Calculated properties

## beta-Ge$_{3}$N$_{4}$ [P6$_{3}$/m, #176]
HSE06 with spin-orbit coupling results
theoretical energy gap: 3.76 eV

## K4CdAs2 [R-3m]
DFT (r2SCAN) results
theoretical energy gap: 0.98 eV

## orthorhombic Sr$_{3}$P$_{4}$ [Fdd2, #43]
hybrid DFT (HSE06) results
theoretical energy gap: 1.56 eV

## orthorhombic Sr$_{2}$ZnS$_{3}$ [Pnma, #62]
hybrid DFT (HSE06) results
theoretical energy gap: 3.37 eV

## monoclinic Dy$_{2}$(CN$_{2}$)$_{3}$ [C2/m, #12]
hybrid DFT (HSE06) results
remark: 4f levels left out
theoretical energy gap: 3.57 eV

## cubic Ni$_{2}$TiO$_{4}$ [Fd$\bar{3}$m, #227]
r2SCAN+U results
theoretical energy gap: 2.91 eV

## tetragonal NaZn(OH)$_{3}$ [P4$_{2}$bc, #106]
hybrid DFT (HSE06) results
theoretical energy gap: 5.26 eV

## orthorhombic Mg$_{2}$InSbN$_{4}$ [Pmn2$_{1}$, #31]
hybrid DFT (HSE06) results
theoretical energy gap: 2.24 eV

## trigonal Na$_{6}$OTe$_{2}$ [P$\bar{3}$m1, #164]
DD-r2SCANH with spin-orbit coupling results
theoretical energy gap: 3.07 eV

## tetragonal MgPt$_{5}$As [P4/mmm, #123]
DFT (r2SCAN) results
theoretical energy gap: 0.00 eV

## orthorhombic Na$_{2}$CuAs [Cmcm, #63]
DD-r2SCANH with spin-orbit coupling results
theoretical energy gap: 1.39 eV

## monoclinic Dy$_{3}$SbO$_{3}$ [C2/m, #12]
r2SCAN0 results
remark: 4f levels left out
theoretical energy gap: 1.77 eV

## tetragonal Tl$_{2}$CdSnTe$_{4}$ [I$\bar{4}$2m, #121]
HSEsol results
theoretical energy gap: 0.68 eV

## monoclinic Pt$_{2}$Se$_{3}$ [C2/m, #12]
hybrid DFT (HSE06) results
theoretical energy gap: 0.00 eV

## Ca3Al2P4 [C2/c]
hybrid DFT (HSE06) results
theoretical energy gap: 1.92 eV

## tetragonal Li$_{2}$CdSnTe$_{4}$ [I$\bar{4}$, #82]
hybrid DFT (HSE06) results
theoretical energy gap: 1.84 eV

## BaSiTeO6 [P312]
DD-r2SCANH with spin-orbit coupling results
theoretical energy gap: 7.19 eV

## cubic Ca$_{2}$SiO$_{4}$ [Fd$\bar{3}$m, #227]
hybrid DFT (HSE06) results
theoretical energy gap: 4.02 eV

## chrysoberyl-type BeCr$_{2}$O$_{4}$
r2SCAN+U results
theoretical energy gap: 3.04 eV

## tetragonal AgCuZnSiTe$_{4}$ [I$\bar{4}$, #82]
DD-r2SCANH with spin-orbit coupling results
theoretical energy gap: 1.43 eV

## Rb2HfSi3O9 [P63/m]
hybrid DFT (HSE06) results
theoretical energy gap: 6.57 eV

## wurtzite ZnS
DFT (r2SCAN) results
theoretical energy gap: 2.78 eV
experiment: band gap = 3.91 eV (2H, 2 K, gap at Gamma)

## spinel Ag$_{2}$MoO$_{4}$
DFT (r2SCAN) results
theoretical energy gap: 2.42 eV
experiment: optical gap = 3.38 eV (the highest of five samples, the lowest being 3.30 eV, at an unstated temperature, by diffuse reflectance, on a powder)

## monoclinic CaDyScSe$_{4}$ [P2/m, #10]
hybrid DFT (HSE06) results
remark: 4f levels left out
theoretical energy gap: 1.87 eV